Computed values

Crystal  Space group  System  experiment  Method  V/N [Å³/atom]
rhombohedral CoNiSi4  R-3m  -2% uniaxial strain along [11-20]  -  MACE-MPA-0 (machine-learned potential)  13.1
β-quartz GeO2  -  -  GeO2 (P42/mnm): volume 9.26 Å³/atom (diffraction)  r²SCAN  16.3
orthorhombic LuCoGe2O7  Cmme  -  -  PBE+U  11.1
orthorhombic TiWAl4  Amm2  -  -  LDA  14.8
trigonal IrCo2  P3m1  at 6 GPa  -  GGA-PBE  12.1
tetragonal HgCl  I4/mmm  +1% biaxial strain in the (100) plane  unstrained HgCl (I4/mmm): volume 27.35 Å³/atom (diffraction)  rev-vdW-DF2  27.6
YbSi  Cmcm  +3% biaxial strain in the (100) plane  -  PET-OMat-S (machine-learned potential)  21.3
monoclinic AlGaNP  Pm  -  -  GGA-PBE  15.7